{"compound": "tetragonal FePd4 intermetallic", "space_group": "I4/m, No. 87", "method": "PBEsol", "calculated E_gap [eV]": 0.00}
{"compound": "tetragonal strontium palladium indium silicide (SrPd2InSi)", "space_group": "P4/nmm, No. 129", "system": "(100) face, 4.3 Å film", "method": "r2SCAN", "calculated E_gap [eV]": 0.00}
{"compound": "Ta2Al", "system": "(101) film, about 10 Å thick, with Co for the outermost Al", "method": "PBEsol", "calculated E_gap [eV]": 0.00}
{"compound": "Ti3Pd2PtIn3", "space_group": "P-62m", "method": "HSE06", "calculated E_gap [eV]": 0.00}
{"compound": "MgHg2SSe2", "space_group": "P1", "method": "LDA", "remark": "doubtful: the gap is so narrow that the bands may be crossed or inverted", "calculated E_gap [eV]": 0.08}
{"compound": "orthorhombic calcium platinum oxide (Ca2PtO4)", "space_group": "Pbam, No. 55", "system": "(100) face, 14.3 Å film", "method": "HISS+SOC", "calculated E_gap [eV]": 2.15}
{"compound": "trigonal NbW2 intermetallic", "space_group": "P-3m1, No. 164", "method": "LDA", "calculated E_gap [eV]": 0.00}
{"compound": "trigonal cesium chlorostannate (Cs2SnCl6)", "space_group": "P-3m1, No. 164", "system": "(10-10) face, 6.2 Å film", "method": "HISS", "calculated E_gap [eV]": 5.01, "expt.": "bulk Cs2SnCl6 (cubic vacancy-ordered double perovskite, Fm-3m): optical gap = 3.97 eV (powder, UV-visible reflectance/absorption)"}
{"compound": "MgIn3Sn2 intermetallic", "system": "(010) surface slab, about 14 Å thick (on the ordered crystal's own axes), with Ga for the outermost Sn", "method": "HSE06", "calculated E_gap [eV]": 0.00}
{"compound": "chalcopyrite CGSe", "system": "(110) face, 4.0 Å film", "method": "HSEsol", "calculated E_gap [eV]": 2.81, "expt.": "bulk CuGaSe2 (I-42d): band gap = 1.68 eV (bulk)"}
{"compound": "tetragonal Ca3PBr2Cl", "space_group": "P4/mmm, No. 123", "method": "LC-ωPBE", "calculated E_gap [eV]": 7.38}
{"compound": "monoclinic vanadium cadmium bromide (V2CdBr6)", "space_group": "C2/m, No. 12", "system": "free-standing 2D crystal, 1 layer", "method": "HSE12", "remark": "not the ground state", "calculated E_gap [eV]": 4.11}